{"compound": "CaPdTe", "space_group": "F-43m", "method": "r²SCAN", "remark": "without LO-TO splitting", "highest optical phonon frequency at Γ [cm⁻¹]": 192}
{"compound": "K3HCl2", "space_group": "P-3m1, No. 164", "system": "uniaxial [11-20] strain of +1.5%, laterally clamped", "method": "GGA-PBEsol", "remark": "without LO-TO splitting", "highest optical phonon frequency at Γ [cm⁻¹]": 602}
{"compound": "gamma-TiCu", "space_group": "P4/nmm, No. 129", "system": "+1.5% (110) biaxial strain", "method": "r²SCAN", "remark": "without LO-TO splitting", "highest optical phonon frequency at Γ [cm⁻¹]": 303}
{"compound": "Mg4ZnO5", "space_group": "R-3m", "system": "-0.8% biaxial strain in the (0001) plane", "method": "GGA-PBEsol", "remark": "without LO-TO splitting", "highest optical phonon frequency at Γ [cm⁻¹]": 677}
{"compound": "Hg8S3Se5", "space_group": "R3m, No. 160", "method": "GGA-PBEsol", "remark": "without LO-TO splitting", "highest optical phonon frequency at Γ [cm⁻¹]": 267}
{"compound": "scandium aluminum nitride Sc2AlN3", "space_group": "C2/m, No. 12", "system": "shear strain of +1.5% between the [010] and [100] directions", "method": "r²SCAN", "remark": "without LO-TO splitting", "highest optical phonon frequency at Γ [cm⁻¹]": 765}
{"compound": "magnesium zinc sulfide MgZnS2", "space_group": "Pna21, No. 33", "system": "+0.5% (001) biaxial strain", "method": "r²SCAN", "remark": "without LO-TO splitting", "highest optical phonon frequency at Γ [cm⁻¹]": 360}
{"compound": "Y-Mn-Pb compound YMn2Pb2", "space_group": "I4/mmm, No. 139", "method": "GGA-PBEsol", "remark": "not the ground state; without LO-TO splitting", "highest optical phonon frequency at Γ [cm⁻¹]": 216}
{"compound": "In3GaTeS3", "space_group": "Pm, No. 6", "method": "r²SCAN+D3(BJ)", "remark": "without LO-TO splitting", "highest optical phonon frequency at Γ [cm⁻¹]": 338}
{"compound": "In2S2Te", "space_group": "I41md, No. 109", "method": "r²SCAN", "remark": "without LO-TO splitting", "highest optical phonon frequency at Γ [cm⁻¹]": 343}
{"compound": "Ir-Pt-Cu-Al compound IrPtCuAl", "space_group": "Pmmm, No. 47", "method": "GGA-PBEsol", "remark": "without LO-TO splitting", "highest optical phonon frequency at Γ [cm⁻¹]": 301}
{"compound": "Sc2SiO5", "space_group": "I41/amd, No. 141", "method": "r²SCAN", "remark": "without LO-TO splitting", "highest optical phonon frequency at Γ [cm⁻¹]": 966}
{"compound": "indium tantalum oxide InTaO4", "space_group": "C2/m, No. 12", "system": "+1.5% [010] uniaxial strain", "method": "r²SCAN", "remark": "without LO-TO splitting", "highest optical phonon frequency at Γ [cm⁻¹]": 912, "lab value": "unstrained InTaO4 (P2/c): highest zone-centre phonon = 829 cm⁻¹ (powder, Raman scattering)"}
{"compound": "InCuHgSiS4", "space_group": "I-4, No. 82", "method": "r²SCAN", "remark": "without LO-TO splitting", "highest optical phonon frequency at Γ [cm⁻¹]": 504}
{"compound": "double perovskite Sr2AlTaO6", "system": "uniaxial [001] strain of +2.4%, laterally clamped", "method": "BEEF-vdW", "remark": "without LO-TO splitting", "highest optical phonon frequency at Γ [cm⁻¹]": 804}
{"compound": "Ca-La-Au-Cu compound CaLaAuCu", "space_group": "Amm2, No. 38", "method": "r²SCAN", "remark": "without LO-TO splitting", "highest optical phonon frequency at Γ [cm⁻¹]": 189}
{"compound": "Ni3C", "space_group": "R-3c", "system": "-1% uniaxial strain along [11-20]", "method": "GGA-PBEsol", "remark": "without LO-TO splitting", "highest optical phonon frequency at Γ [cm⁻¹]": 710}
{"compound": "BaSrGe4As4", "space_group": "P2/m", "system": "on the lattice of BaSrGe4P4", "method": "rVV10", "remark": "without LO-TO splitting", "highest optical phonon frequency at Γ [cm⁻¹]": 224}
{"compound": "cesium potassium sodium telluride CsKNa2Te2", "space_group": "P4mm, No. 99", "method": "PET-OMat-S (machine-learned potential)", "remark": "without LO-TO splitting", "highest optical phonon frequency at Γ [cm⁻¹]": 171}
{"compound": "NaPt2Se3", "space_group": "R-3m", "method": "HSE", "remark": "without LO-TO splitting", "highest optical phonon frequency at Γ [cm⁻¹]": 236}
{"compound": "copper zinc chloride Cu2ZnCl4", "space_group": "I-42m, No. 121", "method": "r²SCAN", "remark": "without LO-TO splitting", "highest optical phonon frequency at Γ [cm⁻¹]": 284}
{"compound": "Zn-Al compound Zn3Al", "space_group": "I4/mmm, No. 139", "method": "HSE", "remark": "without LO-TO splitting", "highest optical phonon frequency at Γ [cm⁻¹]": 224}
{"compound": "ZrPbO4", "space_group": "I41/a", "method": "GGA-PBEsol", "remark": "without LO-TO splitting", "highest optical phonon frequency at Γ [cm⁻¹]": 640}
{"compound": "barium strontium telluride Ba4SrTe5", "space_group": "R-3m, No. 166", "method": "rev-vdW-DF2", "remark": "without LO-TO splitting", "highest optical phonon frequency at Γ [cm⁻¹]": 146}
{"compound": "Hf-Ta-Rh compound Hf3TaRh2", "space_group": "P4/mmm, No. 123", "method": "GGA-PBEsol", "remark": "without LO-TO splitting", "highest optical phonon frequency at Γ [cm⁻¹]": 187}
{"compound": "Y-Rh-Zn compound Y2Rh3Zn", "space_group": "R-3m, No. 166", "method": "GGA-PBEsol", "remark": "without LO-TO splitting", "highest optical phonon frequency at Γ [cm⁻¹]": 296}
{"compound": "V-Rh compound VRh", "space_group": "P2/m, No. 10", "method": "HSE", "remark": "without LO-TO splitting", "highest optical phonon frequency at Γ [cm⁻¹]": 308}
{"compound": "zinc-blende SiGe", "space_group": "F-43m", "system": "+3.6% uniaxial strain along [001]", "method": "GFN1-xTB (tight binding)", "remark": "without LO-TO splitting", "highest optical phonon frequency at Γ [cm⁻¹]": 324, "lab value": "Si0.5Ge0.5 (diamond-type random alloy, Fd-3m): highest zone-centre phonon = 490 cm⁻¹ (film, 300 K, Raman scattering)"}
{"compound": "Y-Mg-Zn-Al compound YMgZnAl", "space_group": "F-43m, No. 216", "system": "at 1.5 GPa", "method": "MACE-MPA-0 (machine-learned potential)", "remark": "without LO-TO splitting", "highest optical phonon frequency at Γ [cm⁻¹]": 248}
{"compound": "barium cobalt silver carbide Ba2CoAgC", "space_group": "P4/mmm, No. 123", "method": "BLYP", "remark": "without LO-TO splitting", "highest optical phonon frequency at Γ [cm⁻¹]": 575}
{"compound": "TiMoC", "space_group": "Pmn21", "method": "PET-OMAD-S (machine-learned potential)", "remark": "without LO-TO splitting", "highest optical phonon frequency at Γ [cm⁻¹]": 686}
{"compound": "Ge3C", "space_group": "R-3m", "method": "GGA-PBEsol", "remark": "without LO-TO splitting", "highest optical phonon frequency at Γ [cm⁻¹]": 899}